Simulation summary

MACE-MPA-0 (machine-learned potential) run on LaPdSn (space group P-6m2) (remark: without LO-TO splitting) finished: highest zone-center phonon = 143 cm⁻¹
DFT (PBEsol) run on SrCaHf2N4 (space group P4mm) finished: lowest optical phonon at the zone centre (negative if imaginary) = -74.76 cm⁻¹, mean electronic relative permittivity = 6.830, long-wavelength refractive index (mean over directions) = 2.613, birefringence (extraordinary less ordinary index) = 0.012
PBEsol+DMFT run on MnCo2Zn4 (space group R-3m) finished: largest lasting moment of a d shell in the paramagnet = 3.320 μB, largest instantaneous moment of a d shell = 3.497 μB
SOGGA run on NbIrCo4 (space group F-43m) finished: magnetic moment = 0.90 μB per atom
r²SCAN+rVV10 run on CaPdSn (space group P4/nmm) finished: formation energy = -0.77 eV per atom
MACE-MPA-0 (machine-learned potential) run on LaPt2ZnSi2 (space group P-3m1) finished: formation energy = -0.84 eV per atom
r²SCAN+D3(BJ)-ATM run on CuHg2GaTe2S2 (space group P1) finished: formation energy = -0.36 eV per atom
HSE06+BSE run on C3BrN (space group P2_1/m), keeping the C3ClN lattice finished: binding energy of the lowest direct exciton = 2.123 eV
rev-vdW-DF2 run on AgAlSTe (space group I2_12_12_1), keeping the AgGaSTe lattice finished: calculated smallest direct gap = 1.128 eV
hybrid DFT (HSE06) run on Ti2Se3 (space group R-3c), -0.5% biaxial strain in the (0001) plane (remark: doubtful) finished: calculated band gap = 0.84 eV
SevenNet-0 (machine-learned potential) run on SrZnO2 (space group R-3m) finished: bulk modulus = 50 GPa
PET-OMAD-S (machine-learned potential) run on BeHgZnTe3 (space group Imm2) finished: lowest optical phonon at the zone centre (negative if imaginary) = 26.82 cm⁻¹, mean lattice thermal conductivity at 300 K = 2.212 W/(m K), mean lattice thermal conductivity at 300 K with a single isotope of each element = 2.252 W/(m K)
DFT (PBEsol) run on Na2BrCl (space group P4/mmm), 1/1 superlattice finished: volume = 24.0 Å³ per atom
r²SCAN+rVV10 run on Ti2W3 (space group R-3m), +1% biaxial strain in the (0001) plane finished: density of states within about 0.2 eV of the Fermi level = 1.102 states/eV per atom
DFT (r2SCAN) run on SrNiSiN (space group P4/nmm), keeping the SrNiGeN lattice finished: resistivity from phonons at 300 K (in the basal plane) = 39.56 μΩ cm, resistivity from phonons at 300 K (along c) = 181.3 μΩ cm, electron-phonon coupling constant λ = 0.383, electrons' mean free path at 300 K = 5.134 nm
hybrid DFT (HSE06) run on CdZn3SSe3 (space group P3m1) finished: lattice constant a = 4.046 Å, lattice constant c = 13.38 Å, density = 5.055 g/cm³, mean distance to the nearest neighbour = 2.450 Å
GLLB-SC run on MgCd2HgSe4 (space group I-42m), +2.4% equibiaxial strain in (001) finished: calculated band gap = 1.47 eV
hybrid DFT (HSE06) run on Cs2Sb2SSe3 (space group P1) finished: volume = 41.1 Å³ per atom
DFT-LDA run on CdBe3S3Se (space group Pmm2) finished: volume = 16.6 Å³ per atom
DFT (r2SCAN) run on CaHOF (space group R3m), +0.8% biaxial strain in the (0001) plane finished: lowest optical phonon at the zone centre (negative if imaginary) = 239.5 cm⁻¹, mean electronic relative permittivity = 2.167, long-wavelength refractive index (mean over directions) = 1.472, birefringence (extraordinary less ordinary index) = -0.057
r²SCAN+rVV10 run on ZrSn2SSe5 (space group P3m1) finished: lowest optical phonon at the zone centre (negative if imaginary) = 19.52 cm⁻¹
BLYP run on CaLa2Au (space group R-3m) finished: density of states within about 0.2 eV of the Fermi level = 1.321 states/eV per atom, mean Fermi velocity = 2.224 10⁵ m/s
hybrid DFT (HSE06) run on GaAl2NP2 (space group Cm) finished: calculated band gap = 1.21 eV
BLYP run on Ca2AgPtIn4 (space group Amm2) (remark: doubtful: it includes the strain energy of another functional's geometry) finished: formation energy = -0.49 eV per atom
hybrid DFT (HSE06) run on Mn3Pb (space group P6_3/mmc) finished: density of states within about 0.2 eV of the Fermi level = 0.457 states/eV per atom, spin polarisation near the Fermi level = -53.52 %, largest spin moment on one atom = 4.382 μB
DFT (r2SCAN) run on NaBiSeTe (space group R3m) finished: mean lattice thermal conductivity at 300 K = 1.117 W/(m K), lattice thermal conductivity across the c axis at 300 K = 1.346 W/(m K), lattice thermal conductivity along the c axis at 300 K = 0.658 W/(m K), mean lattice thermal conductivity at 300 K with a single isotope of each element = 1.119 W/(m K)
hybrid DFT (HSE06) run on Si4C3Ge (space group Pmm2), +1% equibiaxial strain in (001) finished: lowest optical phonon at the zone centre (negative if imaginary) = 140.0 cm⁻¹
r²SCAN+SOC run on CdZn4Se4Te (space group R3m) finished: formation energy = -0.72 eV per atom
DFT (r2SCAN) run on FeAl (space group Imma), pressurized to 4 GPa (remark: doubtful: the cells may differ in a second way, such as a distortion that only some of them made, so their differences needn't come from the stated change) finished: density of states within about 0.2 eV of the Fermi level = 0.669 states/eV per atom, mean Fermi velocity = 3.554 10⁵ m/s, spin polarisation near the Fermi level = -55.45 %, largest spin moment on one atom = 2.335 μB; vs measured: FeAl (Pm-3m) at ambient pressure: ordered moment = 0 μB (for Fe)
MN15 run on CdPt3O6 (space group Cmmm) finished: calculated band gap = 3.14 eV
rVV10 run on V2O5 (space group P-1) finished: lattice constant b = 6.621 Å, density = 3.274 g/cm³, mean distance to the nearest neighbour = 1.686 Å, longest distance from O to its first shell of neighbours = 2.024 Å; vs measured: V2O5 (orthorhombic, Pmmn): density = 3.35 g/cm³
DFT (r2SCAN) run on RbCuO2 (space group Cmcm) (remark: doubtful) finished: mean lattice thermal conductivity at 300 K = 5.575 W/(m K), mean lattice thermal conductivity at 300 K with a single isotope of each element = 5.635 W/(m K)